DFT results

According to DFT-HSE06, ScHfN (space group P3m1) (remark: without LO-TO splitting) has a highest phonon wavenumber at q = 0 (without LO–TO splitting) of 511 cm^-1.
At the DFT (LDA) level, Y2Fe2CSi2 (space group C2/m) (at 4.5 GPa) shows a volume per atom of 14.1 Å³ per atom.
At the DFT-HSE06 level, Mg2CdPt3Zn2 (space group Immm) (remark: without LO-TO splitting) shows a highest phonon wavenumber at q = 0 (without LO–TO splitting) of 278 cm^-1.
At the DFT (LDA) level, CuAuCdSiTe4 (space group I-4) shows a formation energy per atom of -0.11 eV per atom.
According to BEEF-vdW, Rb$_2$CdF$_2$I$_2$ (space group I4/mmm) has a volume per atom of 31.8 Å³ per atom.
At the MACE-MPA-0 (machine-learned potential) level, HgGa$_4$As$_4$S (space group R3m) shows a C$_{44}$ of 23.89 GPa, a ν$_{VRH}$ of 0.303, a longitudinal wave velocity of the polycrystalline aggregate of 4.149 km/s, an aggregate shear-wave velocity V$_S$ of 2.206 km/s and a Debye characteristic temperature from elastic data of 253.1 K.
At the PET-OMat-S (machine-learned potential) level, Al$_4$NP$_2$Sb (space group P3m1) shows a volume per atom of 19.9 Å³ per atom.
At the PET-OMAD-S (machine-learned potential) level, ordered In$_{0.25}$Ga$_{0.75}$Sb$_{0.5}$As$_{0.5}$ (space group R3m) shows a volume per atom of 27.0 Å³ per atom.
According to DFT-PBEsol, MoPtAl2 (space group P4/mmm) (-1% biaxial strain in the (001) plane) (remark: without LO-TO splitting) has a highest phonon wavenumber at q = 0 (without LO–TO splitting) of 363 cm^-1.
At the HSE03+SOC level, WRuIr$_2$ (space group Ama2) (remark: doubtful) shows an electronic density of states near the Fermi level (within about 0.2 eV) of 0.336 states/eV per atom.
At the DFT-PBEsol level, Ba$_2$WO$_5$ (space group Pnma) (+2.4% axial strain in the [100] direction) (remark: without LO-TO splitting) shows a highest phonon wavenumber at q = 0 (without LO–TO splitting) of 826 cm^-1.
At the DFT-PBEsol level, Y$_2$HfIn$_3$ (space group P4/mmm) shows an electrical resistivity at 300 K of 30.4 μΩ·cm.
At the SG4 level, LaGaAl (space group C2/m) shows a volume per atom of 22.5 Å³ per atom.
According to DFT-r2SCAN, ordered Mg$_{0.25}$Cd$_{0.25}$Zn$_{0.5}$Se (space group P3m1) has a D$_{calc}$ of 4.822 g/cm^3, an avg. NN distance r$_{NN}$ of 2.496 angstrom, a lattice constant a of 4.128 angstrom, a unit-cell edge length c of 13.61 angstrom and an average Se-site bond length (4 nearest neighbors) of 2.538 angstrom.
According to evGW0@PBEsol, LaPbSbO$_6$ (space group P312) has a computed energy band gap of 3.77 eV.
At the DFT-r2SCAN level, ordered LiMg$_{0.5}$Zn$_{0.5}$H$_3$ (space group R3) (at 12 gigapascals) (remark: doubtful: two programs disagree under PBEsol) shows a n$_e$ − n$_o$ of 0.027.
At the DFT-HSE06 level, BaLa$_2$Se$_3$ (space group P$\bar{3}$m1) shows an electronic density of states near the Fermi level (within about 0.2 eV) of 0.312 states/eV per atom, a Hill-averaged shear modulus G$_H$ of 31.12 GPa, a Young's modulus (Voigt–Reuss–Hill average) of 79.36 GPa, a C$_{11}$ of 96.54 GPa, a C$_{12}$ of 32.66 GPa and a C$_{13}$ of 45.11 GPa.
According to v2-sregTM, B4PAsSb2 (space group R3m) has an effective mass of electrons of 0.32 mₑ.
According to mBJ, LaGeN$_2$F (space group Cmcm) has a computed min. direct gap of 2.545 eV.
At the DFT-HSE06 level, Hf$_2$Nb$_2$Zn (space group I4/mmm) shows a formation energy per atom of -0.08 eV per atom.
According to optB88-vdW, ordered Mg$_{0.25}$Hg$_{0.75}$Te (space group R3m) (remark: doubtful: the cell isn't fully relaxed) has a formation energy per atom of -0.28 eV per atom.
At the DFT-r2SCAN level, WAlO$_4$ (space group C2/m) (biaxial ε$_∥$ = +0.5%, (010) plane) shows a lowest zone-center optical phonon frequency (negative if imaginary) of 157.3 cm^-1.
At the DFT-HSE06 level, Ag$_2$SiTe$_3$ (space group P2$_1$/c) shows a computed energy band gap of 1.06 eV.
At the mBEEF level, B11 AgTi (space group P4/nmm) (remark: doubtful: it includes the strain energy of another functional's geometry) shows a formation energy per atom of -0.09 eV per atom. Experimentally, it has a formation enthalpy of -3.199 kJ/mol, or -0.01658 eV/atom (powder, direct synthesis calorimetry).